Computed values

## Ga2TeSe (space group P-3m1), sheet, 1 layer
PBE0@PBE results
computed E_g: 2.64 eV
expt.: GaTe0.5Se0.5 (alloy, monoclinic, C2/m): band gap 1.8 eV (nanostructure, photoluminescence)

## ordered Mg₀.₅Cd₀.₅Ag (space group Fm3̄m, No. 225), neutral cadmium on the magnesium site (Cd_Mg), simulation box of 32 atoms
DFT (PBEsol) results
N(E) within ~0.4 eV of E_F: 0.274 states/eV per atom

## ilmenite-type MnSnO3 (space group R-3)
revPBE results
largest local spin magnetic moment μ_spin: 4.550 μB

## GaAs (gallium arsenide), substitutional beryllium on the gallium site (Be_Ga), 1 of 16 replaced
DFT (PBE) results
unit-cell parameter a: 5.727 angstrom
average distance from the impurity site to the 4 nearest atoms: 2.298 angstrom
ΔV/V (per-atom volumes): -2.076 %

## 6H-zinc sulfide (space group P6₃mc, No. 186)
DFT (PBEsol) results
unit-cell parameter a: 3.785 angstrom
length of lattice vector c: 18.57 angstrom
expt.: a = 3.82, c = 18.72 Å (6H)

## CoSn₂ (cobalt distannide) (space group I4/mcm, No. 140), neutral vacancy on the cobalt sublattice (V_Co), simulation box of 24 atoms
DFT (PBEsol) results
mean radial shift ⟨Δr⟩ of the defect's first neighbours (negative if inward): 0.004 angstrom
largest atomic shift in the host crystal: 0.044 angstrom

## ZrCo6Ge6 (space group P6/mmm)
DFT (LDA) results
unit-cell parameter a: 4.949 angstrom
length of lattice vector c: 7.610 angstrom
D_calc: 9.061 g/cm³
average nearest-neighbor distance: 2.404 angstrom
mean separation ⟨d⟩ between germanium and its 6 closest neighbors: 2.435 angstrom
expt.: a = 5.061, c = 7.808 Å (single crystal, X-ray diffraction), density 8.45 g/cm³

## Ti₆C₅N (space group C2/m, No. 12), substitutional oxygen on the carbon site (O_C) (site 1 of 3), 1 of 15 replaced
DFT (LDA) results
substitution energy E_sub: -4.58 eV

## ordered Hf₀.₇₅Zr₀.₂₅Se₂ (space group P2/m, No. 10)
DFT (PBEsol) results
computed occupied-unoccupied gap: 0.104 eV

## ordered Na₀.₅Li₀.₅LaTi₂O₆ (space group I4/mmm, No. 139)
HSE03 results
remark: doubtful: it includes the strain energy of another functional's geometry
energy of mixing ΔE_mix (reference states: NaLaTi₂O₆ and LiLaTi₂O₆, both in space group P4/mmm): 0.078 meV/atom

## ordered Ga₀.₇₅Al₀.₂₅As₀.₅P₀.₅ (space group Cm, No. 8), (010) surface plane, 5.9 Å slab
SevenNet-l3i5+D3(BJ) (machine-learned potential) results
surface energy γ: 1.00 J m⁻²

## Fe3Ni (space group Cmmm)
DFT (PBEsol) results
V/N: 11.0 A^3/atom

## Li₃Au (space group Fm3̄m, No. 225), neutral gold on the lithium site (Au_Li) (next to 4 Au and 4 Li), simulation box of 32 atoms
DFT (PBEsol) results
N(E) within ~0.4 eV of E_F: 0.325 states/eV per atom

## SrCaPt2Cd (space group Imm2)
SevenNet-0 (machine-learned potential) results
Voigt–Reuss–Hill shear modulus: 18.32 GPa
Young's modulus E in the Hill approximation: 50.46 GPa

## ordered Ge₀.₂₅Sn₀.₇₅O₂ (space group Pmmm, No. 47)
SevenNet-0 (machine-learned potential) results
ΔE_f: -1.64 eV atom⁻¹

## K₆SO₅ (space group P31m, No. 157)
SevenNet-l3i5 (machine-learned potential) results
ΔE_f: -1.05 eV atom⁻¹